First-principles data

CdZn2O3 in P6_3mc, #186, +2.4% [0001] uniaxial strain by optB88-vdW (remark: without LO-TO splitting) → maximum zone-center phonon frequency (no LO-TO splitting) 576 cm⁻¹
CoCuAl2 in P3m1, #156 by EAM (force field) (remark: doubtful: it relaxed to a cell whose proportions differ from the given one's by over 8%; without LO-TO splitting) → maximum zone-center phonon frequency (no LO-TO splitting) 310 cm⁻¹
Ti4C3N in Pm-3m, #221 by PET-OMat-S (machine-learned potential) (remark: without LO-TO splitting) → maximum zone-center phonon frequency (no LO-TO splitting) 595 cm⁻¹
NbMo2 in Fmmm by PET-MAD-S 1.6 (machine-learned potential) (remark: without LO-TO splitting) → maximum zone-center phonon frequency (no LO-TO splitting) 209 cm⁻¹
B2NP in R3m, #160, +1% (0001) biaxial strain by GFN1-xTB (tight binding) (remark: without LO-TO splitting) → maximum zone-center phonon frequency (no LO-TO splitting) 945 cm⁻¹
Cu3Ga in Pm-3m, #221 by r2SCAN meta-GGA (remark: without LO-TO splitting) → maximum zone-center phonon frequency (no LO-TO splitting) 232 cm⁻¹
3R-WS2 in R3m, #160, at 1.5 GPa by PET-OMAD-S+D3(BJ) (machine-learned potential) (remark: without LO-TO splitting) → maximum zone-center phonon frequency (no LO-TO splitting) 440 cm⁻¹ [lab value: WS2 (P63/mmc): highest zone-centre phonon = 438 cm⁻¹ (at 300 K, by infrared reflectance, on a pressed pellet)]
ordered Ba0.5Ca0.5Mg2As2 in P2/m, #10, (001) biaxial strain, ε∥ = -2.4%, ε⊥ = 0 by GGA-PBEsol (remark: without LO-TO splitting) → maximum zone-center phonon frequency (no LO-TO splitting) 320 cm⁻¹
AlBNP in P-6m2, #187, cell parameters taken from AlBNAs by vdW-DF-C09 (remark: without LO-TO splitting) → maximum zone-center phonon frequency (no LO-TO splitting) 934 cm⁻¹
TiSiO4 in F-43m, #216, [110]–[001] shear strain: +2.4% by PET-MAD-S 1.6 (machine-learned potential) (remark: without LO-TO splitting) → maximum zone-center phonon frequency (no LO-TO splitting) 1057 cm⁻¹
Ti2Ru4AgAl3 in P4mm by PET-OMat-S (machine-learned potential) (remark: without LO-TO splitting) → maximum zone-center phonon frequency (no LO-TO splitting) 371 cm⁻¹
ordered SnS0.5Te0.5 in P4/mmm, #123 by GGA-PBEsol (remark: without LO-TO splitting) → maximum zone-center phonon frequency (no LO-TO splitting) 113 cm⁻¹
Ni3Pd in C2/m, #12 by MACE-MPA-0 (machine-learned potential) (remark: without LO-TO splitting) → maximum zone-center phonon frequency (no LO-TO splitting) 265 cm⁻¹
ordered Zn0.5Hg0.5S in P-4m2, #115 by PET-MAD-S 1.6+D3(BJ) (machine-learned potential) (remark: without LO-TO splitting) → maximum zone-center phonon frequency (no LO-TO splitting) 306 cm⁻¹
Ca4P2O in I4/mmm by DFT-LDA (remark: without LO-TO splitting) → maximum zone-center phonon frequency (no LO-TO splitting) 486 cm⁻¹
Y2ScAlO6 in P-6m2, #187, -0.5% (0001) biaxial strain by r2SCAN meta-GGA (remark: without LO-TO splitting) → maximum zone-center phonon frequency (no LO-TO splitting) 841 cm⁻¹
KBiS2 in R-3m, on the lattice of TlBiS2 by GGA-PBE (remark: without LO-TO splitting) → maximum zone-center phonon frequency (no LO-TO splitting) 244 cm⁻¹
Sc3YB2N6 in Cm by MACE-MPA-0 (machine-learned potential) (remark: without LO-TO splitting) → maximum zone-center phonon frequency (no LO-TO splitting) 1713 cm⁻¹
In2Y3Al3N8 in Cm, #8 by SevenNet-0 (machine-learned potential) (remark: without LO-TO splitting) → maximum zone-center phonon frequency (no LO-TO splitting) 703 cm⁻¹
Na2MgSe2 in Ibam, #72 by GGA-PBEsol (remark: without LO-TO splitting) → maximum zone-center phonon frequency (no LO-TO splitting) 356 cm⁻¹
TiCu in P3m1 by MACE-MPA-0 (machine-learned potential) (remark: without LO-TO splitting) → maximum zone-center phonon frequency (no LO-TO splitting) 228 cm⁻¹
Zr3Ge3N8 in R3 by PET-OMat-S (machine-learned potential) (remark: without LO-TO splitting) → maximum zone-center phonon frequency (no LO-TO splitting) 793 cm⁻¹
Cu2O in Pn-3m, #224 by CHGNet 0.3.0 (machine-learned potential) (remark: without LO-TO splitting) → maximum zone-center phonon frequency (no LO-TO splitting) 518 cm⁻¹ [lab value: highest zone-centre phonon = 605 cm⁻¹ (cuprite, single crystal, infrared reflectance with Kramers-Kronig transformation)]
TiNbAl6 in Cmmm, #65, -0.5% [100] uniaxial strain by PET-OMat-S (machine-learned potential) (remark: without LO-TO splitting) → maximum zone-center phonon frequency (no LO-TO splitting) 380 cm⁻¹